{"compound": "ordered PbS0.25Se0.75", "space_group": "Pmmm, orthorhombic", "method": "HSE06", "formation energy [eV/atom]": -0.59}
{"compound": "ilmenite TiNiO3", "method": "r²SCAN", "remark": "not the ground state", "lowest optical phonon at the zone centre (negative if imaginary) [cm⁻¹]": 194.9}
{"compound": "Cd3Nb2O8", "space_group": "C2/m", "method": "r²SCAN", "formation energy [eV/atom]": -2.14}
{"compound": "LiYRhAs", "space_group": "F-43m", "system": "on the lattice of LiYRhSb", "method": "r²SCAN50", "theoretical band gap [eV]": 1.68}
{"compound": "InAuSb2", "space_group": "Pmm2", "system": "on the lattice of InGaSb2", "method": "r²SCAN", "remark": "doubtful: the cells may differ in a second way, such as a distortion that only some of them made, so their differences needn't come from the stated change; without LO-TO splitting", "highest zone-center phonon frequency [cm-1]": 126}
{"compound": "MoP2", "space_group": "C2/m, monoclinic", "method": "MACE-MPA-0 (machine-learned potential)", "lowest optical phonon at the zone centre (negative if imaginary) [cm⁻¹]": 143.3}
{"compound": "Na2Ga2O2SSe", "space_group": "Pm, monoclinic", "system": "under biaxial strain of -1% in the (001) plane", "method": "GW (G0W0 from PBE)", "theoretical band gap [eV]": 4.01}
{"compound": "K2ZrTaO6", "space_group": "Fm-3m, cubic", "method": "LDA", "formation energy [eV/atom]": -2.92}
{"compound": "YRuSi", "space_group": "P4/nmm, tetragonal", "system": "using the YFeSi cell parameters", "method": "PBEsol", "density of states within about 0.2 eV of the Fermi level [states/eV per atom]": 0.769}
{"compound": "ordered NbAs0.125P0.875", "space_group": "Cmm2, orthorhombic", "system": "under 3 GPa pressure", "method": "LDA", "density of states within about 0.4 eV of the Fermi level [states/eV per atom]": 0.274}
{"compound": "YSe2", "space_group": "C2/m", "method": "PET-OMAD-S+D3(BJ) (machine-learned potential)", "highest zone-centre vibration of the computed cell [cm⁻¹]": 285.2}
{"compound": "AuGeTaO5", "space_group": "C2/c, monoclinic", "method": "DSH+SOC", "theoretical smallest direct gap [eV]": 3.808}
{"compound": "TiV2S4Se2", "space_group": "P-3m1", "method": "vdW-DF", "volume [Å³/atom]": 21.2}
{"compound": "Zr4HfRu", "space_group": "P4/mmm, tetragonal", "method": "optB88-vdW", "volume [Å³/atom]": 21.0}
{"compound": "Nb5Ag", "space_group": "Cmmm, orthorhombic", "system": "ε_[100] = -3%, uniaxial", "method": "r²SCAN+D3(BJ)", "volume [Å³/atom]": 17.3}
{"compound": "Al2HfO5", "space_group": "Cmcm, orthorhombic", "method": "PBEsol", "formation energy [eV/atom]": -3.26}
{"compound": "Pt5Cu4", "space_group": "I4/mmm, tetragonal", "method": "MACE-MPA-0 (machine-learned potential)", "remark": "without LO-TO splitting", "highest zone-center phonon frequency [cm-1]": 183}
{"compound": "Hf2C", "space_group": "Fd-3m", "method": "HSE06", "density of states within about 0.4 eV of the Fermi level [states/eV per atom]": 0.286}
{"compound": "In3Ga3SSe5", "space_group": "Cm, monoclinic", "system": "under biaxial strain of +1% in the (001) plane", "method": "rVV10", "energy relative to the unstrained cell [meV/atom]": 0.942, "mean in-plane stress, positive in tension [GPa]": 0.531}
{"compound": "Dy2CuAu", "space_group": "Fm-3m, cubic", "system": "applied [110]–[001] shear of +1.5%", "method": "PBEsol", "net magnetic moment [μB/atom]": 2.36}
{"compound": "cobaltite (CoAsS)", "method": "HSE06", "volume [Å³/atom]": 14.2, "experiment": "volume 14.49 Å³/atom (diffraction)"}
{"compound": "Zr2TiGeO8", "space_group": "C222", "method": "r²SCAN", "lattice constant a [Å]": 5.459, "lattice constant b [Å]": 10.16, "lattice constant c [Å]": 5.459, "density [g/cm³]": 4.727, "mean distance to the nearest neighbour [Å]": 1.942}
{"compound": "B3 BeTe", "system": "(111) plane strained biaxially by +1.5%, remaining dimensions unchanged", "method": "HSE06", "theoretical band gap [eV]": 2.71, "experiment": "unstrained BeTe (F-43m): band gap 2.8 eV (indirect)"}
{"compound": "Cs2PoBr2Cl4", "space_group": "I4/mmm, tetragonal", "method": "rMS-RPBEl", "volume [Å³/atom]": 44.4}